| Formula | Space group | System | Functional | Remark | Result | measured |
|---|---|---|---|---|---|---|
| wurtzite gallium monophosphide | - | - | PBE | - | theoretical VBM–CBM gap 1.4 eV | GaP (P63mc): band gap = 2.19 eV (nanostructure, film, 10 K, photoluminescence excitation) |
| AlCu<sub>2</sub>Ag | Cmmm, No. 65 | - | PBEsol+D3 | - | near-Fermi-level density of states (DOS, window half-width ≈ 0.2 eV) 0.287 states/eV per atom; Fermi velocity averaged over the Fermi surface 9.746 10⁵ m/s | - |
| chalcopyrite-type zinc germanium diphosphide | - | - | revPBE+D3(BJ) | - | Debye temperature (elastic) 432.8 K | Debye temperature = 428 K (chalcopyrite, calorimetric, 0 K value, low-temperature specific heat) |
| SnHfSr<sub>2</sub>O<sub>6</sub> | Fm-3m, No. 225 | - | GW (G₀W₀@PBE) | - | theoretical smallest valence-to-conduction band gap at the same k-point 5.671 eV | - |
| CuAlAsCl | R3m | +2.4% biaxial strain in the (0001) plane | PBEsol | - | orientationally averaged effective hole mass (harmonic average) 0.366 m_e; E<sub>strain</sub> 8.586 meV atom⁻¹; mean biaxial stress (tension positive) 2.714 GPa | - |
| A15 GaNb<sub>3</sub> | Pm-3n, No. 223 | -3% uniaxial strain parallel to [001] | PET-OMAD-S (machine-learned potential) | - | E<sub>strain</sub> 9.519 meV atom⁻¹; longitudinal stress in uniaxial tension (+) or compression (−) -6.385 GPa | - |
| hexagonal diyttrium dioxide sulfide | P-3m1, No. 164 | - | PBE | - | lowest optical-branch frequency at the BZ center (negative for an imaginary mode) 135.1 cm⁻¹; ε<sub>∞</sub> (isotropic average) 5.109; zero-frequency electronic refractive index (directional average) 2.260; linear birefringence (e-ray index minus o-ray index) -0.013 | refractive index = 2.16 |
| TiMoN2 | P-3m1 | - | PBE | - | near-Fermi-level density of states (DOS, window half-width ≈ 0.2 eV) 0.295 states/eV per atom; Fermi velocity averaged over the Fermi surface 3.591 10⁵ m/s | - |
| W<sub>2</sub>Ta<sub>4</sub>HfC<sub>7</sub> | R3m, No. 160 | biaxial ε<sub>∥</sub> = -1.5%, (0001) plane | PBEsol | - | near-Fermi-level density of states (DOS, window half-width ≈ 0.4 eV) 0.324 states/eV per atom; E<sub>strain</sub> 9.146 meV atom⁻¹; mean biaxial stress (tension positive) -9.286 GPa | - |
| MoW<sub>3</sub>Se<sub>8</sub> | P-6m2, No. 187 | +3% strain along [11-20], no Poisson relaxation | r2SCAN+rVV10 | - | orientationally averaged effective hole mass (harmonic average) 0.839 m_e | - |
| VScCa<sub>2</sub>O<sub>6</sub> | I4/m, No. 87 | biaxial ε<sub>∥</sub> = +1%, (001) plane | PBE | - | mean atomic volume 12 Å³ per atom | - |
| HfZrSiGe | Pm | - | MACE-MPA-0 (machine-learned potential) | without LO-TO splitting | highest phonon wavenumber at q = 0 (without LO–TO splitting) 341 cm⁻¹ | - |
| NbVC<sub>2</sub> | Fd-3m, No. 227 | - | LDA | - | near-Fermi-level density of states (DOS, window half-width ≈ 0.4 eV) 0.469 states/eV per atom | - |
| Al<sub>3</sub>GaIn<sub>2</sub>N<sub>6</sub> | P31m, No. 157 | +1.2% uniaxial strain parallel to [0001] | PBE | - | mean atomic volume 13 Å³ per atom | - |
| rubidium tin tribromide (RbSnBr<sub>3</sub>) | Pm-3m, No. 221 | biaxial ε<sub>∥</sub> = +1%, (111) plane | PBE | - | lowest optical-branch frequency at the BZ center (negative for an imaginary mode) -33.45 cm⁻¹ | - |
| Ag2GeWSe6 | R3 | - | PBEsol | doubtful | cell length c 17.91 Å | - |
| MoTiS<sub>5</sub> | Pmn2<sub>1</sub>, No. 31 | - | r2SCAN | - | near-Fermi-level density of states (DOS, window half-width ≈ 0.4 eV) 0.384 states/eV per atom | - |
| Ru<sub>2</sub>Si | Pnma, No. 62 | with the lattice vectors of Ni<sub>2</sub>Si | PBE | - | near-Fermi-level density of states (DOS, window half-width ≈ 0.4 eV) 0.587 states/eV per atom | - |
| Sn<sub>4</sub>S<sub>4</sub>Se<sub>3</sub>Te | P3m1, No. 156 | -1% uniaxial strain parallel to [11-20] | PBE+D3(BJ) | - | ⟨ε<sub>⊥</sub>⟩ 0.306 % | - |
| pyrite-type ruthenium(IV) sulfide | - | - | PBEsol | - | density ρ 6.306 g/cm^3; average nearest-neighbour interatomic distance 2.245 Å; unit-cell edge length a 5.583 Å; average Ru-site bond length (6 nearest neighbors) 2.336 Å | density = 6 g/cm³ (laurite, pyrite type), a = 5.57 Å (laurite, artificial crystals, X-ray diffraction) |
| AlIrRuTi | P4mm, No. 99 | - | r2SCAN | without LO-TO splitting | highest phonon wavenumber at q = 0 (without LO–TO splitting) 413 cm⁻¹ | - |
| Al<sub>3</sub>As<sub>2</sub>Sb | P2/m, No. 10 | - | LDA (VWN) | - | near-Fermi-level density of states (DOS, window half-width ≈ 0.4 eV) 0.403 states/eV per atom | - |
| Pd<sub>4</sub>LaSrAs<sub>4</sub> | C2/m, No. 12 | - | PBEsol | - | ΔH<sub>f</sub> -0.9 eV per atom | - |
| Pt2CoNiSi4 | Pm | - | MACE-MPA-0 (machine-learned potential) | - | B<sub>0</sub> 184 GPa | - |
| HfZnO<sub>3</sub> | R3c, No. 161 | biaxial ε<sub>∥</sub> = +1%, (11-20) plane | PBE | - | unit-cell edge length a 5.359 Å; cell length c 14.61 Å; density ρ 8.079 g/cm^3; average nearest-neighbour interatomic distance 2.015 Å; shortest Hf–neighbor distance in the first coordination shell 2.065 Å; longest Hf bond length in the first coordination shell 2.146 Å | - |
| LaPdFeGe2 | F222 | - | r2SCAN | - | total magnetic moment per atom 0.0 Bohr magnetons per atom | - |
| rock-salt germanium(II) selenide | Fm-3m, No. 225 | - | PBEsol | - | mean atomic volume 21 Å³ per atom | GeSe (Pnma): volume = 22.91 Å³/atom (diffraction) |
| AlSb | F-43m | - | r2SCAN | - | mean atomic volume 29 Å³ per atom | volume = 28.86 Å³/atom (diffraction) |
| PbSnCs<sub>2</sub>Cl<sub>6</sub> | P4/mmm, No. 123 | under an applied pressure of 8 GPa | LDA | - | mean atomic volume 27 Å³ per atom | - |
| AlB<sub>5</sub>As<sub>6</sub> | Amm2, No. 38 | - | PW91 | doubtful | near-Fermi-level density of states (DOS, window half-width ≈ 0.4 eV) 0.070 states/eV per atom | - |
| fcc platinum | - | - | LDA | - | elastic stiffness coefficient c<sub>44</sub> 91.06 GPa; Poisson's ratio from the Hill-averaged bulk and shear moduli 0.388; aggregate compressional wave velocity V<sub>P</sub> 4.328 km s⁻¹; polycrystalline shear wave velocity 1.854 km s⁻¹; Debye temperature (elastic) 254.5 K | C44 = 76.5 GPa (fcc), Poisson's ratio = 0.39 (298 K, annealed), longitudinal speed of sound = 3.96 km/s (298 K), transverse speed of sound = 1730 m/s (293 K), Debye temperature = 225 K (fcc, 298 K) |
| Al<sub>3</sub>PAs<sub>2</sub> | I-4m2, No. 119 | - | SevenNet-l3i5 (machine-learned potential) | without LO-TO splitting | highest phonon wavenumber at q = 0 (without LO–TO splitting) 411 cm⁻¹ | - |